Experiment gives GaAlO3 (alloy, R-3c) a band gap of 6.45 eV (film, XPS energy-loss onset). At the HSE06@PBE level, the (11-20) surface plane of GaAlO<sub>3</sub> (R3c) (slab thickness = 4.9 Å) shows a calculated band gap of 3.84 eV. At the GGA-PBEsol level, VNbS4 (Cmmm) shows a calculated band gap of 0.00 eV. When bulk SnPbS2 (Pnma) is measured, the optical gap is 1.05 eV. At the HSE06@PBE level, the (010) surface plane of SnPbS<sub>2</sub> (Amm2) (slab thickness = 4.1 Å) shows a calculated band gap of 2.06 eV. According to GGA-PBEsol, a 2D sheet of Ti<sub>3</sub>SSe<sub>5</sub> has a calculated band gap of 0.50 eV. Experimentally, bulk ZrO2 (tetragonal, P42/nmc) has a band gap of 5.8 eV. According to HSE06@PBE, the (100) surface plane of ZrO<sub>2</sub> (zirconium(IV) oxide) (P4<sub>2</sub>/nmc) (slab thickness = 3.6 Å) has a calculated band gap of 5.45 eV. Experimentally, ScN (Fm-3m) has a band gap of 0.9 eV. At the GW (G0W0@PBE) level, zinc-blende ScN (F-43m) shows a calculated band gap of 3.33 eV. According to GGA-PBE, the (11-20) surface plane of Hg<sub>3</sub>S<sub>2</sub>Te (P3m1) (slab thickness = 6.6 Å) has a calculated band gap of 0.80 eV. Measurements on bulk SnS2 (4-layer polytype, P63mc) find a band gap of 2.22 eV (optical absorption). According to PBE0@PBE, a 2D sheet of 4H-stannic sulfide (thickness of 2 layers) has a calculated band gap of 2.93 eV.